Compound  Space group  Case  Theory  Remark  Result  expt.
BeZn<sub>2</sub>K<sub>2</sub>O<sub>4</sub>  P-1  -  r2SCAN  -  computed least direct gap 3.04 eV  -
V4CuGe2As  I4/mcm  -  r2SCAN  -  magnetic moment 0.00 μB per atom  -
Li2TiTeO6  Pnn2  (010) surface  band alignment in G0W0 (on r2SCAN's bands)  -  ionisation energy by G0W0 9.17 eV; electron affinity by G0W0 at the most stable face 4.31 eV  -
o'-P2O5  Pnma  -  r2SCAN  -  volume 11.7 Å³ per atom  volume 11.50 Å³/atom (233 K, diffraction)
SnNi<sub>6</sub>Ge<sub>3</sub>Si<sub>2</sub>  Pmn2<sub>1</sub>  -  r2SCAN  -  formation energy -0.29 eV per atom  -
Cd4In3Ga5S16  P-4  -  HSE06  -  computed band gap 2.94 eV  -
PtGa  P63/mmc  -  r2SCAN  -  density 13.04 g/cm³; energy above competing phases -72 meV/atom; cohesive energy 4.97 eV/atom; states at Fermi level 0.23 per eV per atom  -
Br|Si2|H at −1.5% strain with 20×10¹² holes per cm²  -  -  Ours   (LDA, charged gate)  -  Stark shift of the gap 25 meV  -
YAcAl2O6 (yttrium actinium aluminum oxide)  R32, #155  -  r2SCAN  -  formation energy -3.56 eV per atom  -
F/Si(111) at +0.6% strain  -  -  PBEsol  counted from the hydrogen-terminated face  added surface stress -0.367 N/m  -
Bi<sub>2</sub>Ac<sub>2</sub>Rb<sub>2</sub>O  I4/mmm  -  r2SCAN+rVV10  -  density 6.64 g/cm³; cohesive energy 3.94 eV/atom; states at Fermi level 0.054 per eV per atom  -
Rh<sub>3</sub>ScC  Pm-3m  -  r2SCAN  -  formation energy -0.55 eV per atom  -
layer of Ga<sub>18</sub>In<sub>18</sub>N<sub>36</sub> 10 nm thick containing mercury impurities  -  -  HSE06 with charge correction  -  level above the valence edge 0.7598 eV  -
Ni<sub>2</sub>SbTe<sub>2</sub>  P6<sub>3</sub>/mmc  -  r2SCAN  -  volume 21.7 Å³ per atom  volume 20.63 Å³/atom (diffraction)
SnHfO<sub>4</sub>  P2<sub>1</sub>2<sub>1</sub>2  -  r2SCAN  -  volume 12.1 Å³ per atom  -
CsCdPO4  P63  ion: Mn2+  r2SCAN+U, scaled to measurement  -  energy of Mn²⁺'s emission from r2SCAN+U 2.56 eV  -